Crystal & Space group & Case & expt. & Theory & Remark & Result \\
\hline
cubic InPd$_3$ & Pm$\bar{3}$m, No. 221 & Sc$_\text{Pd}$ center, 1 of 24 replaced & - & SOGGA & - & DOS within ~0.4 eV of E$_F$ 0.570 states/eV per atom \\
MnFeSi2 & P4/mmm & neutral Mn-on-Si antisite, 32-atom cell & - & DFT (r2SCAN) & doubtful: the cells may be in different spin or electronic states, so their differences needn't come from the stated change & DOS within ~0.4 eV of E$_F$ 0.433 states/eV per atom \\
orthorhombic Al$_3$C$_4$Nb$_8$Ru & Imm2, No. 44 & - & - & DFT (r2SCAN) & - & DOS within ~0.4 eV of E$_F$ 0.389 states/eV per atom \\
Ba3CuIn & C2/m & - & - & r2SCAN+D3(BJ)-ATM & - & DOS within ~0.4 eV of E$_F$ 0.990 states/eV per atom \\
tetragonal Ag$_2$LaSn$_2$ & P4/nmm, No. 129 & In$_\text{Sn}$ center (4-fold site), 25% In-doped & - & DFT (r2SCAN) & - & DOS within ~0.4 eV of E$_F$ 0.371 states/eV per atom \\
tetragonal FeMnO$_7$Sr$_3$ & I4mm, No. 107 & - & - & hybrid DFT (HSE06) & - & DOS within ~0.4 eV of E$_F$ 0.069 states/eV per atom; largest atomic spin magnetic moment 3.548 μ_B \\
FePd2Cu & P4/mmm & - & - & PBEsol+U & - & DOS within ~0.4 eV of E$_F$ 0.501 states/eV per atom; spin polarization around the Fermi energy -50.26 %; largest atomic spin magnetic moment 3.666 μ_B \\
Zr3PtPd2Al3 & P31m & Au substituting for Pd, 1 in 6 & - & hybrid DFT (HSE06) & - & DOS within ~0.4 eV of E$_F$ 0.444 states/eV per atom \\
YAuSi & P31m & - & - & DFT (PBEsol) & - & DOS within ~0.4 eV of E$_F$ 0.236 states/eV per atom \\
hexagonal Fe$_3$Si & P6$_3$/mmc, No. 194 & - & Fe3Si (Fm-3m): ordered moment 2.4 μB (for Fe) & hybrid DFT (HSE06) & - & DOS within ~0.4 eV of E$_F$ 0.338 states/eV per atom; spin polarization around the Fermi energy -27.29 %; largest atomic spin magnetic moment 3.064 μ_B \\
monoclinic Al$_2$CuY & C2/m, No. 12 & neutral O$_\text{i}$ center, simulation box of 36 atoms & - & DFT (PBEsol) & - & DOS within ~0.4 eV of E$_F$ 0.484 states/eV per atom \\
D022 NbPd$_3$ & I4/mmm, No. 139 & Cr$_\text{Pd}$ center (site 2 of 2), 1 of 27 replaced & - & DFT (PBEsol) & - & DOS within ~0.4 eV of E$_F$ 0.555 states/eV per atom; spin polarization around the Fermi energy -7.31 %; total magnetic moment per cell 3.786 μ_B; largest atomic spin magnetic moment 3.002 μ_B \\
monoclinic Ge$_5$NbSi$_3$Ti$_3$ & P2, No. 3 & neutral Nb$_\text{Ge}$ center (next to 8 Ge, 2 Nb, 1 Si and 3 Ti), simulation box of 36 atoms & - & DFT (PBEsol) & - & DOS within ~0.4 eV of E$_F$ 0.380 states/eV per atom \\
L12 Ni$_3$Sn & Pm$\bar{3}$m, No. 221 & - & - & optB88-vdW & - & DOS within ~0.4 eV of E$_F$ 0.835 states/eV per atom \\
Pt3Cu2Al2 & R3m & Ag substituting for Pt (next to 3 Al, 3 Cu and 6 Pt), 16.7% Ag & - & WC & - & DOS within ~0.4 eV of E$_F$ 0.436 states/eV per atom \\
Sc2C & R-3m & - & - & DFT (LDA) & - & DOS within ~0.4 eV of E$_F$ 0.792 states/eV per atom \\
tetragonal MgNiSc & P4/mmm, No. 123 & neutral Va$_\text{Ni}$ center, simulation box of 24 atoms & - & DFT (PBEsol) & - & DOS within ~0.4 eV of E$_F$ 0.701 states/eV per atom \\
rhombohedral ordered W$_{1.5}$Mo$_{1.5}$Al & R32, No. 155 & - & - & mTASK & - & DOS within ~0.4 eV of E$_F$ 0.357 states/eV per atom \\
monoclinic Ta$_5$Zn & P2/m, No. 10 & - & - & DFT (r2SCAN) & - & DOS within ~0.4 eV of E$_F$ 0.959 states/eV per atom \\
tetragonal AlCa$_4$Zn & P4/mmm, No. 123 & - & - & DFT (r2SCAN) & - & DOS within ~0.4 eV of E$_F$ 0.662 states/eV per atom \\
Y4Pd3Cu & Pmm2 & neutral Cu-on-Y antisite (next to 2 Cu and 5 Pd), 32-atom cell & - & r2SCAN+D3(BJ) & - & DOS within ~0.4 eV of E$_F$ 0.647 states/eV per atom \\
monoclinic ordered Sn$_{0.2}$Ge$_{0.8}$ & Cm, No. 8 & In$_\text{Sn}$ center (site 1 of 2), 1 of 6 replaced & - & r2SCAN+D3(BJ) & - & DOS within ~0.4 eV of E$_F$ 0.133 states/eV per atom \\
IrNiCuAl3 & P4mm & - & - & DFT (r2SCAN) & - & DOS within ~0.4 eV of E$_F$ 0.241 states/eV per atom \\
Hf2Te3Se5 & Pm & - & - & hybrid DFT (HSE06) & - & DOS within ~0.4 eV of E$_F$ 0.093 states/eV per atom; mixing enthalpy with respect to P4/mcc HfTe$_4$ and P4/mcc HfSe$_4$ 1.069 meV/atom \\